Calculated properties

La2S2Po (space group P-3m1)
functional: hybrid DFT (HSE06)
theoretical maximum gap around the Fermi energy: 2.366 eV
theoretical highest occupied to lowest unoccupied eigenvalue gap: 2.366 eV

KTlS (space group P21/m), neutral K-on-Tl antisite, 36-atom cell
functional: DD-RSH-CAM
theoretical maximum gap around the Fermi energy: 2.843 eV
theoretical highest occupied to lowest unoccupied eigenvalue gap: 2.843 eV

hexagonal ZnKP (space group P-6m2), substitutional Hg impurity at the Zn site (Hg_Zn), 4.17% Hg
functional: DFT (LDA)
theoretical maximum gap around the Fermi energy: 0.584 eV
theoretical highest occupied to lowest unoccupied eigenvalue gap: 0.584 eV

montroydite (HgO) (space group Pnma), Se substituting for Hg, 1 in 16
functional: hybrid DFT (HSE06)
theoretical maximum gap around the Fermi energy: 1.066 eV
theoretical highest occupied to lowest unoccupied eigenvalue gap: 1.016 eV
observed: undoped HgO (Pnma): band gap 1.9 eV (powder)

Li2HfF6 (space group P-31m)
functional: DD-PBE0
theoretical maximum gap around the Fermi energy: 13.07 eV
theoretical highest occupied to lowest unoccupied eigenvalue gap: 13.07 eV

orthorhombic ordered Mg0.25Cd0.75Se0.5Te0.5 (space group Cmm2), substitutional Cl impurity at the Te site (Cl_Te), 1 in 8
functional: hybrid DFT (HSE06)
theoretical maximum gap around the Fermi energy: 1.500 eV
theoretical highest occupied to lowest unoccupied eigenvalue gap: 0.000 eV

SiO2 (space group Im-3m), B substituting for Si, 1 in 8
functional: DFT (LDA)
theoretical maximum gap around the Fermi energy: 5.310 eV
theoretical highest occupied to lowest unoccupied eigenvalue gap: 0.000 eV
observed: undoped SiO2 (phase not stated): band gap 9.0 eV (300 K)

orthorhombic ordered Mg0.875Zn0.125O (space group Pmmm), substitutional S impurity at the O site (S_O) (site 1 of 4), 1 in 16
functional: hybrid DFT (HSE06)
theoretical maximum gap around the Fermi energy: 4.866 eV
theoretical highest occupied to lowest unoccupied eigenvalue gap: 4.866 eV

BeZn3Se4 (space group P-43m), Cu substituting for Zn, 1 in 12
functional: hybrid DFT (HSE06)
theoretical maximum gap around the Fermi energy: 2.580 eV
theoretical highest occupied to lowest unoccupied eigenvalue gap: 0.000 eV

orthorhombic Ag3PSe4 (space group Pmn21), substitutional Bi impurity at the P site (Bi_P), 1 in 4
functional: hybrid DFT (HSE06)
theoretical maximum gap around the Fermi energy: 0.908 eV
theoretical highest occupied to lowest unoccupied eigenvalue gap: 0.675 eV

Ca4Al6O13 (space group I-43m), Hg substituting for Al, 1 in 12
functional: LC-ωPBE
remark: doubtful: the run may have ended in a false, metastable or unconverged electronic or spin state
theoretical maximum gap around the Fermi energy: 5.584 eV
theoretical highest occupied to lowest unoccupied eigenvalue gap: 0.000 eV

rhombohedral AlY3O6 (space group R-3)
functional: DFT (r2SCAN)
theoretical maximum gap around the Fermi energy: 5.273 eV
theoretical highest occupied to lowest unoccupied eigenvalue gap: 5.273 eV

rhombohedral Fr2HCl (space group R-3m), neutral missing Cl atom (v_Cl), 28-atom cell
functional: hybrid DFT (HSE06)
theoretical maximum gap around the Fermi energy: 2.611 eV
theoretical highest occupied to lowest unoccupied eigenvalue gap: 0.533 eV
M_tot per cell: 1 μB
highest spin magnetic moment among all atomic sites: 0.017 μB

Ca3CuRhO6 (space group C2/c), neutral O interstitial, 44-atom cell
functional: hybrid DFT (HSE06)
remark: doubtful
theoretical maximum gap around the Fermi energy: 1.404 eV

BaAl4O7 (space group Pmn21)
functional: hybrid DFT (HSE06)
theoretical maximum gap around the Fermi energy: 6.074 eV
theoretical highest occupied to lowest unoccupied eigenvalue gap: 6.074 eV

Rb2SnSb2 (space group C2/c), Si substituting for Sb, 1 in 12
functional: DFT (PBEsol)
remark: doubtful
theoretical maximum gap around the Fermi energy: 0.255 eV

wolframite indium tantalate, substitutional Ir impurity at the Ta site (Ir_Ta), 1 in 4
functional: hybrid DFT (HSE06)
theoretical maximum gap around the Fermi energy: 1.739 eV
theoretical highest occupied to lowest unoccupied eigenvalue gap: 1.423 eV
M_tot per cell: 2 μB
highest spin magnetic moment among all atomic sites: 1.158 μB

ilmenite nickel(II) titanate (space group R-3), substitutional Pb impurity at the Ni site (Pb_Ni), 1 in 8
functional: r2SCAN+rVV10
remark: not the ground state
theoretical maximum gap around the Fermi energy: 1.742 eV
theoretical highest occupied to lowest unoccupied eigenvalue gap: 1.742 eV

rhombohedral barium bismuthate, substitutional Zr impurity at the Bi site (Zr_Bi) (site 1 of 2), 1 in 8
functional: HLE16
remark: doubtful
theoretical maximum gap around the Fermi energy: 1.031 eV

rhombohedral ordered In0.625Al0.375P0.875As0.125 (space group R3m), substitutional Sb impurity at the P site (Sb_P) (site 6 of 7), 1 in 28
functional: DD-PBE0
theoretical maximum gap around the Fermi energy: 1.141 eV
theoretical highest occupied to lowest unoccupied eigenvalue gap: 1.141 eV

trigonal Al4GaBN6 (space group P3), neutral missing Ga atom (v_Ga), 72-atom cell
functional: hybrid DFT (HSE06)
theoretical maximum gap around the Fermi energy: 2.667 eV
theoretical highest occupied to lowest unoccupied eigenvalue gap: 1.330 eV
M_tot per cell: 3 μB
highest spin magnetic moment among all atomic sites: 0.521 μB

orthorhombic KRbS (space group Pnma), substitutional Se impurity at the S site (Se_S), 1 in 8
functional: v2-sregTM
theoretical maximum gap around the Fermi energy: 2.307 eV
theoretical highest occupied to lowest unoccupied eigenvalue gap: 2.307 eV

Mg2SiO4 (space group Cmc21), Ge substituting for Mg (6-fold site), 1 in 20
functional: hybrid DFT (HSE06)
theoretical maximum gap around the Fermi energy: 4.471 eV
theoretical highest occupied to lowest unoccupied eigenvalue gap: 4.471 eV
observed: undoped Mg2SiO4 (forsterite, Pnma): band gap 8.7 eV (300 K, normal-incidence specular reflectance)

tetragonal PdCaBN (space group P4/nmm)
functional: HISS+SOC
theoretical maximum gap around the Fermi energy: 0.361 eV
theoretical highest occupied to lowest unoccupied eigenvalue gap: 0.361 eV

monoclinic KHBrI (space group Pm), substitutional Cl impurity at the I site (Cl_I), 1 in 8
functional: hybrid DFT (HSE06)
theoretical maximum gap around the Fermi energy: 4.748 eV
theoretical highest occupied to lowest unoccupied eigenvalue gap: 4.748 eV

monoclinic ordered In0.125Ga0.875As0.125P0.875 (space group Pm), middle pair
functional: hybrid DFT (HSE06)
theoretical maximum gap around the Fermi energy: 2.023 eV
theoretical highest occupied to lowest unoccupied eigenvalue gap: 2.023 eV

delafossite CuYO2 (space group R-3m), substitutional Rh impurity at the Cu site (Rh_Cu), 25% Rh
functional: GAM
remark: doubtful
theoretical maximum gap around the Fermi energy: 1.756 eV
observed: undoped CuYO2 (phase not stated): optical gap 3.5 eV

cubic Cd3BeTe4 (space group P-43m), substitutional Au impurity at the Be site (Au_Be), 1 in 4
functional: PBEsol+D3
theoretical maximum gap around the Fermi energy: 0.773 eV
theoretical highest occupied to lowest unoccupied eigenvalue gap: 0.000 eV

tetragonal AgYS2 (space group P-421m), neutral missing Y atom (v_Y), 32-atom cell
functional: hybrid DFT (HSE06)
remark: doubtful: the moment doesn't fit the electron count, so bands are partly filled on this k-mesh
theoretical maximum gap around the Fermi energy: 1.917 eV
theoretical highest occupied to lowest unoccupied eigenvalue gap: 0.000 eV
M_tot per cell: 2.75 μB
highest spin magnetic moment among all atomic sites: 0.219 μB

tetragonal ordered LiIn0.5Al0.5Se2 (space group I-42m), substitutional Ge impurity at the In site (Ge_In), 1 in 4
functional: DFT (r2SCAN)
theoretical maximum gap around the Fermi energy: 0.754 eV
theoretical highest occupied to lowest unoccupied eigenvalue gap: 0.000 eV

2H delafossite silver aluminum oxide
functional: SCAN0
theoretical maximum gap around the Fermi energy: 3.855 eV
theoretical highest occupied to lowest unoccupied eigenvalue gap: 3.855 eV
observed: AgAlO2 (Pna21): optical gap 2.8 eV (give or take 0.1, at an unstated temperature, by diffuse reflectance, on a powder)

tetragonal ordered ZnS0.25Se0.75 (space group I-42m), substitutional Br impurity at the Se site (Br_Se) (site 2 of 2), 1 in 12
functional: hybrid DFT (HSE06)
theoretical maximum gap around the Fermi energy: 2.456 eV
theoretical highest occupied to lowest unoccupied eigenvalue gap: 0.000 eV